Calculated properties

According to DFT-HSE06, cuspidine-type La4Ga2O9 has a calculated lowest direct bandgap of 5.33 eV. According to DFT-PBEsol, TiMoAl6 [P4/mmm] has a shear modulus of 95 GPa and a tensile modulus of 230 GPa. At the DFT-r2SCAN level, orthorhombic Ba2Pt4Ge5 [#63] shows an atomic volume of 21.6 Å3/atom. According to DFT-r2SCAN, L12 Pd3Pb has an atomic volume of 16.9 Å3/atom. When it is measured, the volume is 16.16 Å³/atom (diffraction). At the r2SCAN+rVV10 level, rhombohedral Tl2TiTeO6 [#146] shows an atomic volume of 16.6 Å3/atom. At the the study of a defect in HSE06 (on r2SCAN+rVV10's structures) level, a Nb-for-Ga substitution (NbGa) in trigonal Mg2Ga2SeS4 [#164] shows a donor level below the CBM (HSE06) of 1.19 eV and a HSE06 energy separation between the deepest defect level and the nearest band edge of 0.15 eV. According to DFT-r2SCAN, triclinic InWO4 [#2] has a density of 8.41 g/cm^3, an energy relative to the most stable decomposition products of 45 meV/atom and an atomisation energy per atom of 5.66 eV per atom. According to G0W0 with the Wannier-Mott model (from r2SCAN), In2GeTe [I-42d] (remark: with the binding by the Wannier-Mott model) has a calculated optical gap E_opt from G_0W_0 plus the Bethe-Salpeter equation of 0.44 eV and a lowest direct exciton energy (G0W0+BSE) of 0.44 eV. At the DFT-r2SCAN level, the rhombohedral Sc4TiN4 (10-17) surface [#166] shows a vacuum work function of 2.82 eV. According to DFT-r2SCAN, the rhombohedral NaNbO3 (11-20) surface [#161] has a surface energy σ of 1.12 J/m2. According to DFT-r2SCAN, monoclinic Mg4ZnO5 [#12] has a calculated bandgap energy of 4.37 eV. At the DFT-r2SCAN level, a B interstitial (B_{i}) in orthorhombic La4Ni3Rh [#25] shows a binding energy of a single interstitial B atom of -0.35 eV, a volume change on inserting one B atom of 12.5 Å^3 and a B-induced change in net cell magnetic moment (one atom added) of 0.00 μB. According to G₀W₀@r2SCAN, Ba3SrNb2O9 [P-3m1] has an offset of the lowest direct bandgap above the fundamental bandgap in one-shot GW before excitonic corrections of 0.04 eV. According to DFT-r2SCAN, hexagonal Ta7Ru6B8 [#175] has an atomic volume of 11.6 Å3/atom. At the DFT-r2SCAN level, the monoclinic TiTaN (111) surface [#10] shows a vacuum work function of 4.10 eV. According to DFT-r2SCAN, hexagonal Zr10In3Bi3 [#189] has a compression modulus of 104 GPa. According to r2SCAN+rVV10, tetragonal UTaC2 [#141] has a density of 14.23 g/cm^3, an energy relative to the most stable decomposition products of 129 meV/atom, an atomisation energy per atom of 7.93 eV per atom and a N(E_F) of 0.81 per eV per atom. According to DFT-HSE06, CaSb2H2F14 [P21/c] has a calculated lowest direct bandgap of 7.54 eV. According to DFT-HSE06, monoclinic Tl2Se2S [#14] has a calculated lowest direct bandgap of 1.04 eV and a calculated band gap with SOC of 0.87 eV. According to DFT-r2SCAN, tetragonal CaHfPt [#129] has an atomic volume of 25.1 Å3/atom. According to r2SCAN+rVV10, the H-NdBO3 (010) surface (remark: about 1.8 eV less on a face of like energy; 4f levels left out) has an EA (semi-local DFT) of 1.96 eV and a semilocal ionization energy of 7.46 eV. According to r2SCANh, triclinic BiAl7Te16O44 [#1] has an atomic volume of 14.7 Å3/atom. At the DFT-HSE06 level, monoclinic Li2PbO3 [#15] shows a calculated bandgap energy of 2.99 eV. At the DFT-HSE06 level, rhombohedral BiGeTe3 [#148] shows an atomic volume of 36.5 Å3/atom. At the r2SCAN+rVV10 level, rhombohedral Si2BAs [#160] shows an atomic volume of 16.8 Å3/atom. At the DFT-r2SCAN level, monoclinic Bi5TiNbWO15 [#5] shows a total magnetic moment per atom of 0.00 Bohr magnetons per atom. At the DFT-r2SCAN level, Hf2GeN [P63/mmc] shows an atomic volume of 15.2 Å3/atom. At the r2SCAN+rVV10 level, In2Te [P-3m1] shows a density of 6.53 g/cm^3, an energy relative to the most stable decomposition products of 23 meV/atom, an atomisation energy per atom of 2.85 eV per atom and a N(E_F) of 0.32 per eV per atom. In the lab, In2Te (phase not stated) shows a density of 6.47 g/cm³. At the DFT-HSE06 level, monoclinic Sn3S4 [#12] shows a calculated lowest direct bandgap of 0.74 eV and a calculated band gap with SOC of 0.74 eV. At the DFT-r2SCAN level, orthorhombic V2Rh5Ge [#55] shows a root mean square Fermi velocity of 1.41 10⁵ m/s, an unscreened plasma frequency along a of 1.77 eV, a b-axis plasma energy ħω_p of 1.63 eV and an unscreened plasma frequency along c of 1.97 eV. According to DFT-r2SCAN, the rhombohedral Ca2Hf7O16 (11-23) surface [#148] has an E_ads(H) on an anion of 1.10 eV. According to r2SCAN+rVV10, NiSO4 [Cmcm] has a shear modulus of 62 GPa and a tensile modulus of 154 GPa.